Calculated properties

r2SCAN run on YCuW2O8 (P-1) finished: volume per atom = 12.9 Å³/atom [measured: YCuW2O8 (P1): volume = 12.59 Å³/atom (diffraction)]
PBEsol run on La2PtSn2 (C2/m) finished: volume per atom = 26.5 Å³/atom
PBEsol run on La4Y4BiSb3 (I4mm) finished: volume per atom = 30.4 Å³/atom
PET-OMAD-S (machine-learned potential) run on CdNi3O4 (Pm-3n) finished: volume per atom = 9.8 Å³/atom
PBEsol run on Zr2N2O (I4/mmm) finished: volume per atom = 17.5 Å³/atom
r2SCAN+D3(BJ) run on VOCl (Pmmn) finished: volume per atom = 16.3 Å³/atom [measured: volume = 16.44 Å³/atom (diffraction)]
HISS run on FrLuS2 (R-3m) finished: volume per atom = 28.5 Å³/atom
SevenNet-l3i5 (machine-learned potential) run on RuSn2 (I4/mcm) finished: volume per atom = 20.1 Å³/atom [measured: volume = 19.37 Å³/atom (diffraction)]
SevenNet-0 (machine-learned potential) run on Ti2RhC (R-3m) finished: volume per atom = 13.2 Å³/atom
r2SCAN run on Hf2CN (I41/amd) finished: volume per atom = 12.0 Å³/atom
r2SCAN run on La3Co2Si2N3 (I4/mmm) finished: volume per atom = 15.8 Å³/atom
MACE-MPA-0 (machine-learned potential) run on Ba4Cu3AuAs4 (Imm2) finished: volume per atom = 26.3 Å³/atom
PET-MAD-S 1.6 (machine-learned potential) run on Cd2SeTe (P4/nmm) finished: volume per atom = 25.8 Å³/atom
r2SCAN+D3(BJ)-ATM run on Ag8In3 (C2/m) finished: volume per atom = 18.2 Å³/atom
PBEsol run on Sc8Se5S (Immm) finished: volume per atom = 20.9 Å³/atom
r2SCAN run on TiNb5Rh4Cu4Al2 (Fmm2) finished: volume per atom = 15.0 Å³/atom
r2SCAN run on Mg5Au3 (I4/mcm) finished: volume per atom = 18.7 Å³/atom
PBEsol run on TiSbSe (Immm) finished: volume per atom = 20.3 Å³/atom
PET-OMat-S+D3(BJ) (machine-learned potential) run on HfTeSe4 (C2/m) finished: volume per atom = 25.8 Å³/atom
r2SCAN run on HfZr2N (R-3m) finished: volume per atom = 17.9 Å³/atom
MACE-MPA-0 (machine-learned potential) run on Hf2ZrTiO2 (C2/m) finished: volume per atom = 14.9 Å³/atom
SevenNet-0 (machine-learned potential) run on MoCo2Ni (Fmmm) finished: volume per atom = 11.8 Å³/atom
r2SCAN+rVV10 run on W4Mo4SeSTe14 (P1) finished: volume per atom = 25.1 Å³/atom
PET-OMat-S+D3(BJ) (machine-learned potential) run on Bi3Sb3Se4S2Te3 (P1) finished: volume per atom = 28.5 Å³/atom
r2SCAN+rVV10 run on HfNiPdSn (F-43m) finished: volume per atom = 16.3 Å³/atom
SevenNet-l3i5 (machine-learned potential) run on SrMn2C2 (I4/mmm) finished: volume per atom = 13.1 Å³/atom
MS0 run on TiCrP8 (C2) (remark: doubtful) finished: volume per atom = 16.4 Å³/atom
PBEsol run on In3Se3S (R-3m) finished: volume per atom = 26.3 Å³/atom
PBEsol run on Zn5SSe2Te2 (Cm) finished: volume per atom = 23.8 Å³/atom
Stillinger-Weber (force field) run on Cd3Zn2S2Se3 (R3m) finished: volume per atom = 24.3 Å³/atom
r2SCAN run on TiIrGe (P-62m) finished: volume per atom = 15.3 Å³/atom
r2SCAN run on CrCoNi2S4 (P-42m) (remark: doubtful) finished: volume per atom = 17.4 Å³/atom